Calculated properties

monoclinic AsGa4P3 in Cm, #8; r2SCAN; longitudinal sound velocity v_l (polycrystalline) 5.925 km s⁻¹; S-wave velocity of the polycrystalline material 3.500 km s⁻¹; θ_D from the mean sound velocity 419.6 K
tetragonal LaNiO2 in P4/mmm, #123, biaxially strained by -2% in the (100) plane; PBEsol; mean atomic volume 12.3 Å^3/atom
tetragonal BaCu2O2 in I41/amd, #141; WC; mean atomic volume 16.0 Å^3/atom; vs experiment: volume 16.48 Å³/atom (diffraction)
orthorhombic AlCoIrNi in Pmmm, #47; HISS (remark: doubtful: it relaxed to a cell whose proportions differ from the given one's by over 8%); mean atomic volume 12.8 Å^3/atom
tetragonal CaGa6Ni in P4/mmm, #123, in the unit cell of CaAuGa6; PBEsol; electron-phonon resistivity at 300 K 19.9 μΩ·cm
Li2ZnSi in F-43m; HLE16; hole eff. mass (directional harmonic avg.) 0.177 m_0
rhombohedral C2Cr2Nb in R-3m, #166, uniaxial strain ∥ [1-100]: +1.5%; SevenNet-l3i5 (machine-learned potential); mean atomic volume 10.6 Å^3/atom
In3Se2S2 in C2/m, -1.5% biaxial strain in the (001) plane; r2SCAN; lowest Γ-point phonon frequency excluding acoustic modes (imaginary reported as negative) 60.73 cm^-1
trigonal CdMg5S5Se in P3m1, #156; LDA; electron band mass 0.23 m_0
tetragonal CaLa2Zn in P4mm, #99; PBEsol; lowest Γ-point phonon frequency excluding acoustic modes (imaginary reported as negative) 62.40 cm^-1; phonon-induced electrical resistivity parallel to the basal plane at 300 K 78.30 μΩ·cm; c-axis electron-phonon resistivity at 300 K 94.93 μΩ·cm; electron-phonon coupling parameter 0.960; electronic mean free path at T = 300 K 1.966 nm
cubic Ag7Ir in Fm-3m, #225; optB86b-vdW; mean density of states in a window of roughly ±0.2 eV centred on E_F 0.401 states/eV per atom
hexagonal AuNiP2Sr2 in P-6m2, #187; HSE06; mean density of states in a window of roughly ±0.2 eV centred on E_F 0.183 states/eV per atom; modulus of rigidity (Hill average) 29.55 GPa; E_Hill 78.39 GPa; single-crystal elastic constant C11 131.8 GPa; single-crystal elastic constant C12 94.20 GPa; single-crystal elastic constant C13 34.96 GPa
tetragonal AsLuO4 in P4/nbm, #125; r2SCAN; mean atomic volume 11.2 Å^3/atom; vs experiment: AsLuO4 (I41/amd): volume 12.53 Å³/atom (diffraction)
trigonal CGeSi10 in P3m1, #156, -3% (0001) biaxial strain, out-of-plane dimension fixed; PBEsol (remark: without LO-TO splitting); ω_max(Γ) 732 cm^-1
fcc Au, biaxially strained by +3% in the (111) plane; N12 (remark: doubtful); strain energy E_s 11.40 meV atom⁻¹
NaInTe2 in P-3m1; BEEF-vdW; computed minimum vertical band gap 0.644 eV
TaTiV2N4 in Pmm2; HSE06; computed bandgap energy 0.00 eV
tetragonal CaGeN in P4/nmm, #129, uniaxial strain ∥ [001]: +2%; LDA; mean density of states in a window of roughly ±0.2 eV centred on E_F 0.179 states/eV per atom
cubic CNi6Zn2 in Fm-3m, #225; PET-OMat-S (machine-learned potential); mean atomic volume 10.8 Å^3/atom
trigonal Ga3InN6Sc2 in P-3m1, #164; PET-OMAD-S+D3(BJ) (machine-learned potential); modulus of rigidity (Hill average) 112.6 GPa; E_Hill 287.7 GPa; single-crystal elastic constant C11 414.6 GPa; single-crystal elastic constant C12 145.3 GPa; single-crystal elastic constant C13 102.4 GPa; single-crystal elastic constant C33 412.4 GPa
hexagonal Ni5Ta in P-62m, #189, uniaxial strain ∥ [0001]: -4.5%; PBEsol (remark: without LO-TO splitting); ω_max(Γ) 346 cm^-1
tetragonal CNiRh2Zn in P4/mmm, #123; r2SCAN; mean atomic volume 12.0 Å^3/atom
Mg3InGe8 in R-3m; MACE-MPA-0 (machine-learned potential) (remark: without LO-TO splitting); ω_max(Γ) 215 cm^-1
Ruddlesden-Popper O4Sr2Ti in I4/mmm, #139, sheared by +1.5% between the [100] and [001] axes; mBEEF; computed minimum vertical band gap 2.640 eV